Volume, by material and method

Cu2ZnSnSe4 (I-42m): calculated: PBEsol+D3(BJ) 21.97 Å³/atom; DFT-PBE 23.97 Å³/atom; DFT-r2SCAN 23.1 Å³/atom; DFT (LDA) 22.07 Å³/atom; DFT-HSE06 23.44 Å³/atom; revPBE+D3 22.54 Å³/atom; PBE0 23.38 Å³/atom; revPBE 24.6 Å³/atom | expt.: 22.93 Å³/atom (diffraction)
Ba(OH)2·3H2O (Pnma): calculated: DFT-r2SCAN 9.07 Å³/atom; r²SCAN+rVV10 8.84 Å³/atom | expt.: 9.28 Å³/atom (diffraction)
Nd2(C2O4)3·6H2O (P-1): calculated: r²SCAN+rVV10 10.03 Å³/atom | expt.: 10.37 Å³/atom (293 K, diffraction)
CaAu2O4 (I41/a): calculated: B3LYP 13.54 Å³/atom; DFT-PBE 13.47 Å³/atom; DFT-r2SCAN 13 Å³/atom; HISS+SOC 12.85 Å³/atom; r²SCAN+U 13 Å³/atom; DFT-HSE06 13.02 Å³/atom; revPBE 13.83 Å³/atom; DFT-PBEsol 12.83 Å³/atom | expt.: 12.86 Å³/atom (diffraction)
D023 ZrAl3 (I4/mmm): calculated: DFT-PBEsol 17.07 Å³/atom; DFT-r2SCAN 17.2 Å³/atom; DFT (LDA) 16.53 Å³/atom; r²SCAN+D4 17.09 Å³/atom; DFT-PBE 17.46 Å³/atom; PET-OMATPES (a learned potential that was trained on r²SCAN), at its own relaxed structure and not DFT's 17.19 Å³/atom; DFT-HSE06 17.23 Å³/atom; PBE0 17.21 Å³/atom | expt.: 17.34 Å³/atom (diffraction); 17.28 Å³/atom (diffraction); 17.26 Å³/atom (diffraction)
H5As3O10 (P-1): calculated: the RPA on the volume (on r²SCAN's orbitals) 10.28 Å³/atom; rev-vdW-DF2 10.27 Å³/atom; HSE06+D3 10.1 Å³/atom; DFT (LDA) 9.592 Å³/atom; r²SCAN+rVV10 9.92 Å³/atom; r²SCAN+D3(BJ) 9.925 Å³/atom; MACE-MPA-0+D3(BJ) (machine-learned potential) 10.72 Å³/atom | expt.: 10.29 Å³/atom (diffraction)
Nd2Co2SiC (Immm): calculated: DFT-PBE 17.81 Å³/atom; DFT-r2SCAN 17.74 Å³/atom | expt.: 17.99 Å³/atom (296 K, diffraction)
Sr2RuH6 (Fm-3m): calculated: r²SCAN+D3(BJ) 11.91 Å³/atom; r²SCANh 12.11 Å³/atom; rMS-RPBEl 12.61 Å³/atom; DFT-r2SCAN 12.15 Å³/atom; DFT-HSE06 12.1 Å³/atom; DFT-PBEsol 11.81 Å³/atom; DFT-PBE 12.31 Å³/atom; DFT (LDA) 11.45 Å³/atom | expt.: 12.19 Å³/atom (diffraction)
PrCrGe3 (P63/mmc): calculated: DFT-PBE 19.01 Å³/atom; DFT-r2SCAN 19.5 Å³/atom | expt.: 18.63 Å³/atom (295 K, diffraction)
CsCdAuS2 (Cmme): calculated: AM05 28.72 Å³/atom; LAK 30.11 Å³/atom; DFT-r2SCAN 28.81 Å³/atom; DFT-HSE06 29.64 Å³/atom; DFT-PBE 30.21 Å³/atom; vdW-DF2 31.79 Å³/atom; PBE0 29.54 Å³/atom; DFT (LDA) 25.85 Å³/atom | expt.: 27.93 Å³/atom (diffraction)
Fe (Fm-3m): calculated: DFT (LDA) 9.606 Å³/atom; CHGNet 0.3.0 (machine-learned potential) 10.68 Å³/atom; PET-OMat-S (machine-learned potential) 10.33 Å³/atom; SevenNet-l3i5 (machine-learned potential) 10.66 Å³/atom; PET-OMAD-S (machine-learned potential) 9.858 Å³/atom; DFT-PBE 10.53 Å³/atom; DFT-PBEsol 9.892 Å³/atom; EAM (force field) 12.24 Å³/atom | expt.: 11.58 Å³/atom (diffraction)
BaMo2(P2O7)2 (C2/c): calculated: r²SCAN+U 13.27 Å³/atom | expt.: 13.07 Å³/atom (diffraction)
LaCo8P5 (Pmmn): calculated: DFT-r2SCAN 12.25 Å³/atom | expt.: 12.60 Å³/atom (diffraction)
C2H4Cl2 (Pnma): calculated: r²SCAN+rVV10 12.4 Å³/atom | expt.: 13.62 Å³/atom (160 K, diffraction); 13.24 Å³/atom (100 K, diffraction)
C14H10N4O6Zn (P-1): calculated: r²SCAN+rVV10 10.17 Å³/atom | expt.: 10.80 Å³/atom (150 K, diffraction)
monoclinic double perovskite Sr2CaMoO6: calculated: DFT-PBE 14.11 Å³/atom; r²SCAN+rVV10 13.65 Å³/atom; r²SCANh 13.71 Å³/atom; DFT-r2SCAN 13.8 Å³/atom; DFT-HSE06 13.74 Å³/atom | expt.: 13.79 Å³/atom (diffraction)